DFT results

Within evGW0@r²SCAN, a neutral Ge-on-Hf antisite (site 2 of 2) in Hf2TiGeO8 [P2] (36-atom cell) is found to have a theoretical largest energy gap near the Fermi level of 5.667 eV and a theoretical electronic gap between occupied and empty levels of 5.667 eV.
Ge substituting for P in LiHAlPO5 [P-1] (1 in 4) was studied in r²SCAN, where its theoretical largest energy gap near the Fermi level equals 5.870 eV and its theoretical electronic gap between occupied and empty levels equals 0.176 eV.
When undoped BeS (F-43m) is measured, the band gap is 5.5 eV. The Mn_Be defect in B3 BeS (sublattice concentration 1/27) was studied in DD-r²SCANH, where its theoretical largest energy gap near the Fermi level equals 4.189 eV, its theoretical electronic gap between occupied and empty levels equals 4.189 eV, its total spin magnetic moment of the cell equals 5 Bohr magnetons and its maximum site-projected spin moment equals 4.323 Bohr magnetons.
As measured, undoped Cu2CdGeSe4 (stannite, I-42m) has a band gap of 1.29 eV (300 K, indirect). The Cr_Ge defect in stannite Cu2CdGeSe4 [I-42m, no. 121] (sublattice concentration 1/5) was studied in r²SCAN, where its theoretical largest energy gap near the Fermi level equals 0.310 eV and its theoretical electronic gap between occupied and empty levels equals 0.310 eV.
The Br_Te defect (next to 4 Cd) in Cd2Zn2SeTe3 [P-4m2, no. 115] (sublattice concentration 1/12) was studied in GGA-PBEsol, where its theoretical largest energy gap near the Fermi level equals 0.548 eV and its theoretical electronic gap between occupied and empty levels equals 0.000 eV.
The Ag_Cd defect in UCdO4 [R-3m, no. 166] (sublattice concentration 1/4) was studied in mBEEF, where its theoretical largest energy gap near the Fermi level equals 0.883 eV and its theoretical electronic gap between occupied and empty levels equals 0.750 eV.
The Pt_Si defect in pyrochlore In2Si2O7 (sublattice concentration 1/8) was studied in DD-RSH-CAM, where its theoretical largest energy gap near the Fermi level equals 4.884 eV and its theoretical electronic gap between occupied and empty levels equals 4.884 eV.
Within r²SCAN-L, Cs2Ca2PAs [P4mm, no. 99] is found to have a theoretical largest energy gap near the Fermi level of 1.805 eV and a theoretical electronic gap between occupied and empty levels of 1.805 eV.
As measured, undoped ZnSiAs2 (chalcopyrite, I-42d) has a band gap of 1.7 eV (298 K). The Sb_As defect in chalcopyrite ZnSiAs2 [I-42d, no. 122] (sublattice concentration 1/16) was studied in GGA-PBEsol, where its theoretical largest energy gap near the Fermi level equals 0.908 eV and its theoretical electronic gap between occupied and empty levels equals 0.908 eV.
The Nb_Ge defect in Ga2GeO5 [Pnnm, no. 58] (sublattice concentration 1/4) was studied in HSE, where its theoretical largest energy gap near the Fermi level equals 3.741 eV, its theoretical electronic gap between occupied and empty levels equals 0.680 eV and its total spin magnetic moment of the cell equals 1 Bohr magnetons.
In experiments on Ba2In2O5 (Ima2), the optical gap is 2.94 eV (at an unstated temperature, by diffuse reflectance spectroscopy, on a polycrystal). Ba2In2O5 [Pmm2, no. 25] was studied in GGA-PBEsol, where its theoretical largest energy gap near the Fermi level equals 0.485 eV and its theoretical electronic gap between occupied and empty levels equals 0.485 eV.
The Ac_Na^{0} defect (site 1 of 2) in KNa2AcI6 [R3, no. 146] (30 atoms per supercell) was studied in GGA-PBEsol, where its theoretical largest energy gap near the Fermi level equals 2.828 eV and its theoretical electronic gap between occupied and empty levels equals 0.297 eV.
Within r²SCAN0, NaCuZr2F11 [P-1, no. 2] (remark: doubtful) is found to have a theoretical largest energy gap near the Fermi level of 6.701 eV.
The Bi_Ge defect in Na2BeGeSe4 [I-4, no. 82] (sublattice concentration 1/4) was studied in HSE, where its theoretical largest energy gap near the Fermi level equals 1.241 eV, its theoretical electronic gap between occupied and empty levels equals 0.539 eV, its total spin magnetic moment of the cell equals 1 Bohr magnetons and its maximum site-projected spin moment equals 0.128 Bohr magnetons.
Experiment gives undoped MoO3 (Pnma) an optical gap of 3.05 eV (direct edge, optical spectra). Within rVV10, Bi substituting for Mo in MoO3-II [P21/m] (25% Bi) (remark: doubtful) is found to have a theoretical largest energy gap near the Fermi level of 0.351 eV.
The In_Ga defect (next to 2 As and 2 P) in Ga2Al4P3As3 [Pmm2, no. 25] (sublattice concentration 1/4) was studied in r²SCAN, where its theoretical largest energy gap near the Fermi level equals 1.677 eV and its theoretical electronic gap between occupied and empty levels equals 1.677 eV.
Within HSE06+SOC, Pb3TiO5 [P21, no. 4] is found to have a theoretical largest energy gap near the Fermi level of 3.510 eV and a theoretical electronic gap between occupied and empty levels of 3.510 eV.
Within r²SCAN50, ordered Ge0.6875Si0.3125 [Cm, no. 8] is found to have a theoretical largest energy gap near the Fermi level of 2.940 eV and a theoretical electronic gap between occupied and empty levels of 2.940 eV.
ordered In0.125Al0.875As [R3m, no. 160] was studied in HSE, where its theoretical largest energy gap near the Fermi level equals 1.579 eV and its theoretical electronic gap between occupied and empty levels equals 1.579 eV.
Within LDA+U, ilmenite NiTiO3 is found to have a theoretical largest energy gap near the Fermi level of 2.562 eV and a theoretical electronic gap between occupied and empty levels of 2.562 eV.
Within HISS, the Sb_S defect in Ag2Al2STe3 [C2, no. 5] (sublattice concentration 1/6) is found to have a theoretical largest energy gap near the Fermi level of 1.257 eV, a theoretical electronic gap between occupied and empty levels of 0.905 eV, a total spin magnetic moment of the cell of 1 Bohr magnetons and a maximum site-projected spin moment of 0.275 Bohr magnetons.
Within EV93, Nb substituting for Si in thortveitite (Sc2Si2O7) [C2/m] (1 in 8) is found to have a theoretical largest energy gap near the Fermi level of 3.773 eV and a theoretical electronic gap between occupied and empty levels of 0.506 eV.
Within HSE, Sc3InGaN5 [Imm2, no. 44] is found to have a theoretical largest energy gap near the Fermi level of 2.131 eV and a theoretical electronic gap between occupied and empty levels of 2.131 eV.
Experiment gives undoped Sr2GeSe4 (Ama2) a band gap of 2.0 eV (optical). The As_Se defect (3-fold site) in γ-Sr2GeSe4 (sublattice concentration 1/16) was studied in HISS, where its theoretical largest energy gap near the Fermi level equals 1.552 eV, its theoretical electronic gap between occupied and empty levels equals 1.552 eV, its total spin magnetic moment of the cell equals 1 Bohr magnetons and its maximum site-projected spin moment equals 0.415 Bohr magnetons.
Within M06-SX, the As_Sb^{0} defect (site 3 of 3) in Ga6AlAs4Sb3 [P1, no. 1] (28 atoms per supercell) is found to have a theoretical largest energy gap near the Fermi level of 1.082 eV and a theoretical electronic gap between occupied and empty levels of 1.082 eV.
In experiments on undoped Sr2SnO4 (Cmce), the optical gap is 4.6 eV (roughly, at an unstated temperature, by optical absorption). Within HSE, Ag substituting for Sr in Sr2SnO4 [P42/ncm] (1 in 8) is found to have a theoretical largest energy gap near the Fermi level of 2.068 eV, a theoretical electronic gap between occupied and empty levels of 0.717 eV, a total spin magnetic moment of the cell of 1 Bohr magnetons and a maximum site-projected spin moment of 0.325 Bohr magnetons.
As measured, undoped ZrSiO4 (I41/amd) has a band gap of 7.1 eV (estimate from synchrotron-excited luminescence spectra). The W_Zr defect in zircon-type ZrSiO4 (sublattice concentration 1/8) was studied in HSE, where its theoretical largest energy gap near the Fermi level equals 2.841 eV, its theoretical electronic gap between occupied and empty levels equals 1.213 eV, its total spin magnetic moment of the cell equals 2 Bohr magnetons and its maximum site-projected spin moment equals 1.590 Bohr magnetons.
In the lab, undoped WO3 (P21/c) shows a band gap of 2.7 eV. The Pt_W defect in tetragonal WO3 [P4/ncc, no. 130] (sublattice concentration 1/8) was studied in CAM-B3LYP (remark: doubtful: the cells may differ in a second way, such as a distortion that only some of them made, so their differences needn't come from the stated change), where its theoretical largest energy gap near the Fermi level equals 3.981 eV and its theoretical electronic gap between occupied and empty levels equals 3.981 eV.
Within PBE0, a neutral In-on-Ga antisite in Sc2InGaN4 [R3m] (32-atom cell) is found to have a theoretical largest energy gap near the Fermi level of 2.771 eV and a theoretical electronic gap between occupied and empty levels of 2.771 eV.
Within optB88-vdW, In substituting for Al in SrAl2As2 [R-3m] (1 in 14) is found to have a theoretical largest energy gap near the Fermi level of 0.264 eV and a theoretical electronic gap between occupied and empty levels of 0.264 eV.
The Cu_i^{0} defect in CaAgF3 [R3c, no. 161] (30 atoms per supercell) was studied in GGA-PBEsol, where its theoretical largest energy gap near the Fermi level equals 1.452 eV and its theoretical electronic gap between occupied and empty levels equals 0.000 eV.
Within HSE, ScInAlN3 [P2/m, no. 10] is found to have a theoretical largest energy gap near the Fermi level of 2.397 eV and a theoretical electronic gap between occupied and empty levels of 2.397 eV.